Sn2SiGe5 [Cm] / DFT-LDA / wavenumber of the lowest-lying optical phonon at the Brillouin zone centre (negative if imaginary): 48.44 1/cm
W5AlN6 [P3m1] / DFT (PBEsol) / bulk modulus B_0: 296 GPa
Sr4BaN2Te2 [C2/m] / PBEsol0 / Debye temperature Θ_D from the average sound velocity: 204.6 K
AlAu5Hf [P4/mmm] / DFT-LDA / average volume per atom: 18 Å^3/atom
Cr2Sr2OSe2F2 [I4/mmm], pressurized to 12 GPa / PET-OMat-S (machine-learned potential) / wavenumber of the lowest-lying optical phonon at the Brillouin zone centre (negative if imaginary): 90.85 1/cm
Zn3TeS2 [I212121] / DFT (r2SCAN) / average volume per atom: 20 Å^3/atom
Al2Ga2InP5 [I-4m2], in the InGa2Al2As5 lattice / DFT (r2SCAN) / wavenumber of the lowest-lying optical phonon at the Brillouin zone centre (negative if imaginary): 71.15 1/cm
TiSiO4 [I-4] / MACE-MPA-0 (machine-learned potential) / wavenumber of the lowest-lying optical phonon at the Brillouin zone centre (negative if imaginary): 76.92 1/cm
Sn2SiGe2 [R3m], pressurized to 6 GPa / HISS / computed band gap E_g: 0.0 eV
PbAgSeF [P4/nmm], -1% equibiaxial strain in (001) / DFT (PBEsol) / average volume per atom: 19 Å^3/atom
Pd2MgCa2 [Immm], +0.8% equibiaxial strain in (001) / DFT-LDA / density of states N(E) averaged over approximately E_F ± 0.2 eV: 0.409 states/eV per atom / E_strain: 1.259 meV per atom / mean in-plane stress (negative in compression): 1.137 GPa
Y6In3PN2 [C2/m], on the lattice of Sc6In3PN2 / DFT (PBEsol) / density of states N(E) averaged over approximately E_F ± 0.4 eV: 0.442 states/eV per atom
PtSr2Se [P4/mmm] / PET-MAD-S 1.6 (machine-learned potential) / arithmetic mean of the Voigt and Reuss shear moduli: 26.65 GPa / isotropic Young's modulus in the Voigt–Reuss–Hill (VRH) scheme: 66.59 GPa / elastic constant C11: 82.45 GPa / elastic constant C12: 39.44 GPa / elastic constant C13: 14.58 GPa / elastic constant C33: 96.75 GPa
2H-WTe2, +2% [0001] uniaxial strain, lateral dimensions fixed / r²SCAN+rVV10 / E_strain: 1.124 meV per atom / uniaxial tensile stress (negative in compression): 0.712 GPa
CaMgZn2Al [I-4m2] / DFT (r2SCAN) (remark: without LO-TO splitting) / maximum zone-center phonon frequency (no LO-TO splitting): 272 1/cm
Cs3F2Cl [P-3m1] / MGGAC / average electron effective mass: 0.62 m_e
NiRuCaO6 [P312], in the BaRuNiO6 lattice / LDA+U / net spin moment: 0.2 μB per atom
SnRu2Mn [P4/mmm] / SCAN+rVV10 / density of states N(E) averaged over approximately E_F ± 0.4 eV: 0.502 states/eV per atom / near-E_F spin polarization: 43.90 % / highest spin moment of any atom: 3.688 Bohr magnetons; vs expt.: SnRu2Mn (Fm-3m): ordered moment 3.4 μB (for Mn, 15 K, neutron powder diffraction)
Pd2HfSr [P4/mmm] / DFT (PBEsol) / Debye temperature Θ_D from the average sound velocity: 228.7 K
NaKCsAs [P-3m1] / hybrid DFT (HSE06) / computed direct band gap: 0.737 eV
Al2CuAg3 [P3m1] / EAM (force field) (remark: without LO-TO splitting) / maximum zone-center phonon frequency (no LO-TO splitting): 261 1/cm
SrCd2Bi2 [C2/m], on the lattice of SrZn2Bi2 / r²SCAN+SOC / density of states N(E) averaged over approximately E_F ± 0.2 eV: 0.025 states/eV per atom
Sc4NS3 [Cmmm] / hybrid DFT (HSE06) / computed band gap E_g: 0.0 eV
Pt2Pd2Zn [C2/m] / GAM / density of states N(E) averaged over approximately E_F ± 0.4 eV: 1.084 states/eV per atom